compound, symmetry, case, expt., method, remark, result
hexagonal MnCoGe, P63/mmc, +2.4% biaxial strain in the (10-10) plane, "MnCoGe (hexagonal Ni2In-type, P63/mmc): ordered moment = 2.4 μB (for Mn, NMR)", DFT (LDA), -, density of states within about 0.2 eV of the Fermi energy 0.890 states/eV per atom; degree of spin polarisation around E_F -32.71 %; largest single-site spin moment (m_max) 2.903 μ_B
VZn₄PN₆, "Cm, monoclinic", -, -, hybrid DFT (HSE06), without LO-TO splitting, highest-frequency Γ mode without LO–TO splitting 947 cm⁻¹
WTe₂, "R3m, rhombohedral", -, -, rVV10, without LO-TO splitting, highest-frequency Γ mode without LO–TO splitting 228 cm⁻¹
CuMgKS₂, "P2/c, monoclinic", at a pressure of 1.5 GPa, -, HISS, -, computed electronic band gap 4.1 eV
NbTi₂Si₃, "P-6m2, hexagonal", -, -, DFT (r2SCAN), -, computed electronic band gap 0.0 eV
CuYS₂, "P3m1, trigonal", lattice fixed to that of YCuSe₂, -, M11, -, computed minimum direct band gap 7.960 eV
In₂CdGeN₄, "I-42m, tetragonal", -, -, hybrid DFT (HSE06), -, computed electronic band gap 1.2 eV
WTi₃N₂, "Imma, orthorhombic", -, -, DFT (r2SCAN), -, atomic volume 12 Å3/atom
Nb2S, P4/nmm, +1% uniaxial strain along [110], -, r2SCAN+rVV10, -, "density of states within about 0.2 eV of the Fermi energy 0.622 states/eV per atom; energy difference ΔE with respect to the unstrained lattice 1.429 meV/atom; uniaxial stress (+ tensile, − compressive) 2.680 GPa"
Zn₂HgMgTe₄, "R3m, rhombohedral", -, -, DFT-PBEsol, -, heat of formation -0.4 eV atom⁻¹
Cd₂Ti, "P4/nmm, tetragonal", lattice fixed to that of TiAg₂, -, hybrid DFT (HSE06), -, density of states within about 0.2 eV of the Fermi energy 0.488 states/eV per atom
GaIn₃Au₄O₈, "P-3m1, trigonal", -, -, DFT-PBEsol, -, bulk modulus 141 GPa
Sn₂ScLiO₆, "R3, rhombohedral", "+2.4% uniaxial deformation along [0001], cell otherwise fixed", -, N12, -, computed minimum direct band gap 2.732 eV
AgPbTeF, P4/nmm, -, -, DFT-PBEsol, -, heat of formation -1.0 eV atom⁻¹
CuLi₄NBrCl, "Imm2, orthorhombic", -, -, DFT (LDA), -, computed minimum direct band gap 0.997 eV
Ga4SeS3, Cm, -, -, HSE06+D3(BJ), -, computed electronic band gap 2.1 eV
Ta4WNb, P4/mmm, -, -, WC, -, density of states within about 0.2 eV of the Fermi energy 1.151 states/eV per atom
BiSbTe₂Br₂, "Pm, monoclinic", -, -, vdW-DF3-opt2, -, directional harmonic mean hole mass ⟨1/m_h*⟩⁻¹ 0.788 m_e
Sc2PtPd, P4/mmm, -, -, WC+SOC, -, computed electronic band gap 0.0 eV
GaTlF₄, "P4/mmm, tetragonal", -, -, PET-MAD-S 1.6 (machine-learned potential), -, heat of formation -2.6 eV atom⁻¹
Lu2S2Te, Immm, -, -, DFT-PBEsol, -, atomic volume 27 Å3/atom
quaternary Heusler SnNiCoMn, -, -, -, DFT-PBEsol, -, minimum optical phonon frequency ω_min at the Γ point (imaginary modes negative) 177.2 cm⁻¹
Pt4SeS3, I-42m, -, -, hybrid DFT (HSE06), -, heat of formation -0.6 eV atom⁻¹
LaSr, "P-6m2, hexagonal", lattice fixed to that of CaLa, -, DFT (r2SCAN), -, "density of states within about 0.2 eV of the Fermi energy 1.577 states/eV per atom; mean Fermi speed 2.498 10⁵ m/s; Drude plasma energy ħω_p averaged over directions 2.934 eV; ħω_p,ab 2.763 eV; intraband plasma energy for polarisation parallel to the c axis 3.248 eV; direction-averaged ρλ 17.09 10⁻¹⁶ Ω m²"
Hf₂In₂O₇, "C2/m, monoclinic", -, -, G0W0+BSE, -, n_BSE(589 nm) 2.057
GaCd₂CuSe₄, "I-4, tetragonal", "biaxial ε_∥ = -3.6%, (110) plane", -, DFT (r2SCAN), without LO-TO splitting, highest-frequency Γ mode without LO–TO splitting 254 cm⁻¹
cubic Rb₂SiF₆, "Fm-3m, cubic", -, -, WC, -, computed electronic band gap 7.6 eV
Ta₂Li₂SeS₃, "P3m1, trigonal", uniaxial strain ε = -1.5% along [1-100], -, DFT (r2SCAN), -, "energy difference ΔE with respect to the unstrained lattice 2.200 meV/atom; uniaxial stress (+ tensile, − compressive) -2.924 GPa"
GeF₄, "I-43m, cubic", at a pressure of 6 GPa, -, HSE06+D3, -, computed minimum direct band gap 8.053 eV
VGaO₄, "I4₁/a, tetragonal", -, -, PET-MAD-S 1.6 (machine-learned potential), -, single-crystal elastic constant C44 25.75 GPa; ν (Hill average) 0.245; polycrystalline longitudinal sound velocity 4.673 km s⁻¹; aggregate shear-wave velocity V_S 2.716 km s⁻¹; θ_D from elastic constants 388.3 K
Zn₂Pt₄Y₃Ca, "C2, monoclinic", -, -, PET-OMAD-S (machine-learned potential), -, bulk modulus 108 GPa
Sn₂GeSiO₈, "C2/m, monoclinic", -, -, B3PW91, -, computed electronic band gap 3.7 eV